Simulation summary

Q: What does PET-OMat-S (machine-learned potential) give for indium(III) phosphide (+2% biaxial strain in the (111) plane)?
A: The volume is 27.2 A^3/atom.
Experimentally, unstrained InP (F-43m) has a volume of 25.27 Å³/atom (diffraction).

Q: What does PET-OMAD-S (machine-learned potential) give for CuAu-ordered Ga$_{2}$SbAs?
A: The G$_{H}$ is 32.72 GPa, the VRH Young's modulus is 81.54 GPa, the frequency of the highest optical mode at Γ in the computed cell is 236.8 cm⁻¹, the energy relative to the composition-weighted average of GaSb and GaAs in their F$\bar{4}$3m forms is 23.11 meV per atom, the ν (Hill average) is 0.246 and the polycrystalline longitudinal elastic wave velocity v$_{l}$ is 4.216 km s⁻¹.

Task: estimate the DFT-PBEsol result for TaVN2 in P-6m2.
Answer: minimum optical phonon frequency ω$_{min}$ at the Γ point (imaginary modes negative) 229.7 cm⁻¹

Q: What does DFT-PBE give for the scandium gold germanide ScAuGe in #186?
A: The volume is 19.0 A^3/atom.
When ScAuGe (P63mc) is measured, the volume is 18.34 Å³/atom (diffraction).

Task: estimate the r2SCAN+D3(BJ) result for tetragonal rutile stannic oxide (-1.5% biaxial strain in the (001) plane).
Answer: volume 11.8 A^3/atom
As measured, unstrained SnO2 (P42/mnm) has a volume of 11.92 Å³/atom (diffraction).

Q: What does DFT-r2SCAN give for antifluorite Rb2Te in Fm-3m?
A: The ρ is 3.164 g/cm³, the mean distance to the closest neighbouring atom is 3.706 Å, the lattice parameter a is 8.558 Å and the average Te-site bond length (8 nearest neighbors) is 3.706 Å.
In experiments on it, a = 8.49 Å (powder). In experiments on Rb2Te (phase not stated), the density is 3.62 g/cm³ (pycnometric).

Q: What does DFT-PBEsol give for NiB in Cmcm (at 12 GPa)?
A: The volume is 7.5 A^3/atom.
Experimentally, NiB (Cmcm) at ambient pressure has a volume of 8.02 Å³/atom (diffraction).

Task: estimate the DFT-PBEsol result for table salt (at 4 GPa).
Answer: lattice parameter a 5.382 Å, ρ 2.490 g/cm³, mean distance to the closest neighbouring atom 2.691 Å, shortest bond length from Na to its first coordination sphere 2.691 Å, longest Na–X distance (X = first-shell neighbor) 2.691 Å and relative change in volume ΔV/V$_{0}$ -10.71 %
As measured, NaCl (Fm-3m) at ambient pressure has a = 5.64 Å (298 K). As measured, NaCl (rock salt, Fm-3m) at ambient pressure has a density of 2.18 g/cm³ (298 K).

Q: What does SCAN give for TaRuNiAl in P4mm?
A: The ρλ perpendicular to the c-axis is 8.544 10⁻¹⁶ Ω m² and the c-axis resistivity–mean free path product is 10.49 10⁻¹⁶ Ω m².

Task: estimate the DFT-PBE result for the gold silver antimonide AuAg$_{2}$Sb in #156.
Answer: calculated bandgap 0.00 eV

Task: estimate the DFT-PBEsol result for rock-salt hafnium mononitride in #225 (+2.4% biaxial strain in the (110) plane, other dimensions held).
Answer: room-temperature resistivity 14.1 μΩ-cm
In the lab, unstrained HfN (Fm-3m) shows a resistivity of 32 μΩ cm (300 K).

Q: What does HSE06@PBE give for InAl3P4 in P-43m?
A: The calculated bandgap is 2.40 eV.

Q: What does PET-OMat-S (machine-learned potential) give for beta1-Cu$_{3}$Al (+2.4% biaxial strain in the (001) plane)?
A: The volume is 12.5 A^3/atom.

Task: estimate the r2SCAN+D3(BJ) result for GeSSe in #156 (-0.5% uniaxial strain along [0001]).
Answer: strain energy E$_{s}$ 0.107 meV per atom and uniaxial stress (tension positive) -0.151 GPa

Q: What does DFT-PBEsol give for antifluorite dipotassium telluride (-1% biaxial strain in the (001) plane)?
A: The bulk modulus B is 16 GPa.

Task: estimate the DFT-PBEsol result for the gallium aluminum nitride GaAlN$_{2}$ in #129.
Answer: ρ 5.835 g/cm³, mean distance to the closest neighbouring atom 2.033 Å, lattice parameter a 2.925 Å, unit-cell parameter c 8.300 Å and average Ga-site bond length (6 nearest neighbors) 2.086 Å